Calculated properties

According to DFT (PBEsol), rhombohedral NaAg4Sb2 (R-3m) (+3% uniaxial strain along [1-100]) has a DOS near E_F (about ±0.2 eV) of 0.287 states/eV per atom, an E(ε) − E(0) of 1.970 meV per atom and a uniaxial stress (+ tensile, − compressive) of 0.954 GPa.
At the DFT (PBE) level, zinc-blende CdSe (at 2 GPa) shows a volume of 28.4 Å³/atom. Measurements on CdSe (P63mc) at ambient pressure find a volume of 28.05 Å³/atom (diffraction).
At the DFT (PBE) level, hcp Ti shows a volume of 17.4 Å³/atom. In the lab, it shows a volume of 17.66 Å³/atom (diffraction).
According to PBE+D3, InGaAl2Sb4 (Cm) (+0.5% uniaxial strain along [001]) has a calculated energy band gap of 0.44 eV.
At the PBE+D3(BJ) level, trigonal ZrWSSe3 (P3m1) shows an enthalpy of formation of -0.86 eV/atom.
According to GLLB-SC, hexagonal WSeTe (P-6m2) (+1% biaxial strain in the (0001) plane) has a harmonic average of the effective mass of holes over crystal directions of 0.568 mₑ.
According to DFT (PBEsol), rhombohedral InGa2AlO6 (R3) (-3% uniaxial strain along [1-100]) has a volume of 10.0 Å³/atom.
According to DFT (PBE), cubic Au (Im-3m) has a volume of 18.0 Å³/atom. Experiment gives Au (Fm-3m) a volume of 16.96 Å³/atom (diffraction).